How well do first-principles methods describe CsICl2 (R-3m)?

Density: calculated: rev-vdW-DF2 3.96 g/cm³; DFT (r2SCAN) 3.79 g/cm³; optB86b-vdW 3.98 g/cm³; DFT (LDA) 4.372 g/cm³; r2SCAN+rVV10 4.01 g/cm³; HSE06+D3 4.03 g/cm³; DFT-PBEsol 3.998 g/cm³; HSEsol 3.98 g/cm³; DFT-PBE 3.51 g/cm³ | expt.: 3.86 g/cm³
Volume: calculated: PBEsol+D3(BJ) 31.65 Å³/atom; HSE06+D3 34.1 Å³/atom; the RPA on the volume (on r2SCAN's orbitals) 34.36 Å³/atom; DFT (LDA) 31.22 Å³/atom; PET-MAD-S 1.6 (machine-learned potential) 36.12 Å³/atom; DFT (r2SCAN) 36.26 Å³/atom; DFT-PBE 39.13 Å³/atom; PBE+D3 38.07 Å³/atom; SCAN 35.29 Å³/atom; optB86b-vdW 34.46 Å³/atom; MACE-MPA-0 (machine-learned potential) 39.09 Å³/atom; MS0 37.43 Å³/atom; hybrid DFT (HSE06) 37.81 Å³/atom; DFT-PBEsol 34.34 Å³/atom | expt.: 35.27 Å³/atom (diffraction)
Lattice constant c: calculated: DFT (LDA) 12.01 Å; DFT-PBEsol 12.32 Å; DFT (r2SCAN) 12.44 Å | expt.: 12.212 Å (diffraction)
Lattice constant a: calculated: DFT-PBEsol 6.199 Å; DFT (r2SCAN) 6.341 Å; DFT (LDA) 6.002 Å | expt.: 6.33 Å (F5_1)
Formation energy: calculated: optB86b-vdW -1.322 eV/atom; r2SCAN+rVV10 -1.385 eV/atom; PBEsol+D3(BJ) -1.454 eV/atom; HSE06+D3 -1.335 eV/atom; PET-OMat-S (machine-learned potential) -1.323 eV/atom; DFT-PBEsol -1.271 eV/atom; MACE-MPA-0 (machine-learned potential) -1.28 eV/atom; MACE-MPA-0+D3(BJ) (machine-learned potential) -1.452 eV/atom; DFT (LDA) -1.445 eV/atom; PET-MAD-S 1.6 (machine-learned potential) -1.383 eV/atom; HSEsol -1.222 eV/atom; SCAN -1.418 eV/atom; DFT (r2SCAN) -1.369 eV/atom; DFT-PBE -1.157 eV/atom | expt.: -511 kJ/mol, or -1.324 eV/atom (formation enthalpy, powder, reaction calorimetry with aqueous silver nitrate)